intermetallic Co5Pd3 (R3m, rhombohedral), at 10 GPa / PBEsol / average volume per atom: 11.7 Å^3/atom
BeZnSn2As4 (I-42m) / MACE-MPA-0 (machine-learned potential) / average volume per atom: 24.4 Å^3/atom
GaS (R-3m), +1.2% uniaxial strain along [11-20] / r²SCAN+D3(BJ) / average volume per atom: 21.6 Å^3/atom; vs experimental value: unstrained GaS (P63/mmc): volume 21.57 Å³/atom (diffraction)
Pd8Se7S (P1, triclinic) / r2SCAN / average volume per atom: 19.7 Å^3/atom
BaMnS2O8 (R-3) / MACE-MPA-0 (machine-learned potential) / average volume per atom: 13.8 Å^3/atom
C4H12AgN2O6 (C2/c, monoclinic) / vdW-DF-C09 / average volume per atom: 8.1 Å^3/atom
intermetallic V8Ta (I4/mmm, tetragonal) / r2SCAN / average volume per atom: 13.9 Å^3/atom
barium strontium indium arsenide Ba2SrIn2As4 (C2/m, monoclinic), +2.4% biaxial strain in the (001) plane / HSE06 / average volume per atom: 31.3 Å^3/atom
lanthanum molybdenum nitride LaMoN3 (Ama2, orthorhombic) / PBEsol / average volume per atom: 15.9 Å^3/atom
wurtzite CdSe (P63mc) / HSE06 / average volume per atom: 29.0 Å^3/atom; vs experimental value: volume 28.05 Å³/atom (diffraction)
intermetallic CoSn8 (P-62m, hexagonal) / AM05 / average volume per atom: 24.3 Å^3/atom
magnesium lanthanum oxide MgLa3O (Pm-3m, cubic), +2% uniaxial strain along [001] / MACE-MPA-0 (machine-learned potential) / average volume per atom: 26.7 Å^3/atom
copper aluminium diselenide (R3m, rhombohedral) / r2SCAN / average volume per atom: 21.8 Å^3/atom; vs experimental value: CuAlSe2 (I-42d): volume 21.54 Å³/atom (diffraction)
β-MoNi4, +1% biaxial strain in the (110) plane / r2SCAN / average volume per atom: 11.5 Å^3/atom; vs experimental value: unstrained MoNi4 (I4/m): volume 11.66 Å³/atom (diffraction)
Rb2NiF4 (I4/mmm), spins parallel / WC / average volume per atom: 16.2 Å^3/atom
tin (R-3m, rhombohedral) / PBEsol / average volume per atom: 26.4 Å^3/atom; vs experimental value: Sn (I41/amd): volume 27.05 Å³/atom (diffraction)
titanium vanadium molybdenum oxide TiVMo2O6 (R3, rhombohedral) / r2SCAN (remark: doubtful: the run may have ended in a false, metastable or unconverged electronic or spin state) / average volume per atom: 10.5 Å^3/atom
intermetallic NbCo (R-3m, rhombohedral) / HISS / average volume per atom: 15.5 Å^3/atom
rubidium potassium niobium oxide Rb2KNbO4 (I-42m, tetragonal) / HSE06 / average volume per atom: 23.7 Å^3/atom
Ti4Mn2Ir4NiPtAl4 (I-42m, tetragonal) / MACE-MPA-0 (machine-learned potential) / average volume per atom: 14.1 Å^3/atom
Sb4Se3 (R-3m, rhombohedral) / rev-vdW-DF2 / average volume per atom: 28.3 Å^3/atom
intermetallic TiNi4Al5 (P4/mmm, tetragonal), -2% biaxial strain in the (001) plane / TPSS / average volume per atom: 12.5 Å^3/atom
rock-salt lead(II) selenide, at 2 GPa / PBEsol / average volume per atom: 27.5 Å^3/atom; vs experimental value: PbSe (Fm-3m) at ambient pressure: volume 28.67 Å³/atom (298 K, diffraction)
Ta2Al3Ti2 (R-3m) / HSE06 / average volume per atom: 16.4 Å^3/atom